Simulation summary

HfNbAlC (P-3m1), Ge on the Al site (Ge_Al), 1-in-8 replacement / PBE / lattice constant a 3.203 Å / lattice constant c 14.04 Å / mean distance from the doped site to its 12 nearest neighbours 3.054 Å / change in volume per atom -0.540 %
MnP (Pnma) / PBEsol / lattice constant a 5.156 Å / lattice constant b 3.090 Å / lattice constant c 5.809 Å / density 6.166 g/cm³ / mean distance to the nearest neighbour 2.247 Å / shortest distance between two atoms 2.247 Å; vs experiment: a = 5.26, b = 3.173, c = 5.916 Å (diffraction, on the paper's own axes), density = 5.71 g/cm³
Mg3ZnO4 (P4/mmm), P substituting for O (site 3 of 3), under +1.6% of biaxial strain in the (001) plane, 1 in 16 / PBE / lattice constant a 4.341 Å / lattice constant c 4.339 Å / mean distance from the doped site to its 6 nearest neighbours 2.333 Å / change in volume per atom 2.698 %
CoFe (C2/m), Ni on the Co site (Ni_Co) (8-fold site), doped with 25% nickel / PBE / lattice constant a 8.997 Å / lattice constant b 2.860 Å / lattice constant c 8.038 Å / mean distance from the doped site to its 8 nearest neighbours 2.478 Å / change in volume per atom 0.227 %
Zr₂TiGeO₈ (Pmmm), N on the O site (N_O) (next to 2 Ge and 1 Zr), 1-in-24 replacement / PBE / lattice constant a 3.111 Å / lattice constant b 6.672 Å / lattice constant c 6.805 Å / mean distance from the doped site to its 3 nearest neighbours 2.088 Å / change in volume per atom 0.754 %
SnSSe (P3m1) / PBE+D3(BJ) / lattice constant a 3.748 Å / lattice constant c 11.85 Å
CSi₇ (R3m) / PBEsol / lattice constant a 3.659 Å / lattice constant c 36.41 Å
CdI2-type magnesium bromide (P-3m1), -0.5% biaxial strain in the (0001) plane / PBE+D3(BJ) / lattice constant a 3.795 Å / lattice constant c 6.290 Å; vs experiment: unstrained MgBr2 (CdI2 type, P-3m1): a = 3.815 Å
In₂NAs (R3m), O on the N site (O_N), at a (0001) biaxial strain of -2% (ordered structure's axes), site fraction 1/7 / PBE / lattice constant a 3.847 Å / lattice constant c 20.31 Å / mean distance from the doped site to its 4 nearest neighbours 2.340 Å / change in volume per atom 0.208 %
BiSb₃Se₃Te₃ (Cm), P on the Te site (P_Te) (site 3 of 3), 1-in-9 replacement / r2SCAN+D3(BJ) / lattice constant a 7.177 Å / lattice constant b 4.147 Å / lattice constant c 20.10 Å / mean distance from the doped site to its 3 nearest neighbours 2.617 Å / change in volume per atom -2.034 %
Ti₂ZrS₆ (P-3m1) / PBE+D3(BJ) / lattice constant a 3.465 Å / lattice constant c 16.66 Å
Hf₄TiS₂Se₈ (P3m1) / r2SCAN+D3(BJ) / lattice constant a 3.690 Å / lattice constant c 30.51 Å
SnGe3Si2N8 (Pm) / r2SCAN / lattice constant a 7.983 Å / lattice constant b 3.072 Å / lattice constant c 8.068 Å
Hf₃TiN₄ (Cmmm), W on the Hf site (W_Hf) (site 1 of 2), doped with 16.7% tungsten / PBE / lattice constant a 6.278 Å / lattice constant b 8.904 Å / lattice constant c 3.155 Å / mean distance from the doped site to its 6 nearest neighbours 2.243 Å / change in volume per atom -1.746 %
GeSi₃ (P3m1) / PBE / lattice constant a 3.903 Å / lattice constant c 19.36 Å
Ga₂ScN₃ (P6₃mc), C on the N site (C_N) (next to 3 Ga and 1 Sc), 1-in-24 replacement / PBE / lattice constant a 3.329 Å / lattice constant c 15.97 Å / mean distance from the doped site to its 4 nearest neighbours 2.071 Å / change in volume per atom 0.456 %
PdNiSi₂ (Pmn2₁) / PBEsol / lattice constant a 3.392 Å / lattice constant b 5.363 Å / lattice constant c 5.825 Å / density 6.936 g/cm³ / mean distance to the nearest neighbour 2.332 Å / shortest distance between two atoms 2.330 Å
chalcopyrite cadmium germanium phosphide / r2SCAN / lattice constant a 5.761 Å / lattice constant c 10.83 Å; vs experiment: a = 5.741, c = 10.775 Å (chalcopyrite, 298 K)
YScGaN₃ (P3m1), -3% biaxial strain in the (0001) plane / PBE / lattice constant a 3.170 Å / lattice constant c 7.883 Å
SbNbCl8 (P2) / PBE+D3(BJ) / lattice constant a 6.211 Å / lattice constant b 7.420 Å / lattice constant c 6.513 Å / density 2.931 g/cm³ / mean distance to the nearest neighbour 2.369 Å / mean distance from Sb to its 6 nearest neighbours 2.701 Å
Si4GeC3 (P-43m), Sb substituting for Si, 1 in 16 / PBEsol / lattice constant a 4.692 Å / mean distance from the doped site to its 4 nearest neighbours 2.244 Å / change in volume per atom 2.440 %
ReSTe (F-43m), As on the S site (As_S), doped with 25% arsenic / PBE / lattice constant a 10.20 Å / mean distance from the doped site to its 3 nearest neighbours 2.498 Å / change in volume per atom 0.368 %
Fe2PtPd (Pmmm) / PBEsol / lattice constant a 2.673 Å / lattice constant b 3.716 Å / lattice constant c 5.351 Å / density 12.91 g/cm³ / mean distance to the nearest neighbour 2.649 Å / shortest distance between two atoms 2.646 Å
ScCu₃In₂O₆ (C2/m) / PBEsol / lattice constant a 5.680 Å / lattice constant b 9.841 Å / lattice constant c 6.022 Å / density 5.831 g/cm³ / mean distance to the nearest neighbour 1.902 Å / β of the conventional cell 108.3 °
MgZn₂S₃ (P3m1), As on the S site (As_S) (site 5 of 6), 1-in-24 replacement / PBEsol / lattice constant a 3.845 Å / lattice constant c 19.14 Å / mean distance from the doped site to its 4 nearest neighbours 2.492 Å / change in volume per atom 0.650 %
γ-titanium aluminide, Si on the Al site (Si_Al), 1-in-16 replacement / PBEsol / lattice constant a 2.790 Å / lattice constant c 4.019 Å / mean distance from the doped site to its 12 nearest neighbours 2.771 Å / change in volume per atom -0.837 %
HfZrCN (R3m) / PBEsol / lattice constant a 3.241 Å / lattice constant c 15.90 Å / density 10.19 g/cm³ / mean distance to the nearest neighbour 2.282 Å / shortest distance between two atoms 2.273 Å
PbSiN₂ (P3m1) / PBE+D3(BJ) / lattice constant a 3.120 Å / lattice constant c 7.129 Å / density 7.274 g/cm³ / mean distance to the nearest neighbour 1.887 Å / mean spacing of the layers 7.129 Å
Ga₂AlN₂P (P3m1), Ge on the Ga site (Ge_Ga) (next to 4 N), doped with 6.25% germanium / PBE / lattice constant a 3.415 Å / lattice constant c 16.87 Å / mean distance from the doped site to its 4 nearest neighbours 2.006 Å / change in volume per atom 0.793 %
SrCuSb (P6₃/mmc) / r2SCAN / lattice constant a 4.514 Å / lattice constant c 8.899 Å; vs experiment: a = 4.527, c = 8.749 Å (295 K, powder XRD)
GaAlSbBi (R3m), Se substituting for Sb, 1 in 7 / PBE / lattice constant a 4.465 Å / lattice constant c 21.94 Å / mean distance from the doped site to its 4 nearest neighbours 2.681 Å / change in volume per atom -0.309 %
HfZrN₂ (P4/mmm), vanadium on the Hf site, 1-in-8 replacement / PBEsol / lattice constant a 3.185 Å / lattice constant c 4.505 Å / mean distance from the doped site to its 6 nearest neighbours 2.252 Å / change in volume per atom -1.172 %